- EuAuSb in P63/mmc: r²SCAN mean atomic volume 27 Å³/atom; vs experiment: volume = 26.70 Å³/atom (diffraction)
- 3R-CuRhO2: PBE E_form -0.6 eV per atom
- KLi2AlF6 in R-3: r²SCAN computed bandgap energy 8.1 eV
- Cs2CaNiF6 in Fm-3m: HSE06 computed smallest direct gap 6.58 eV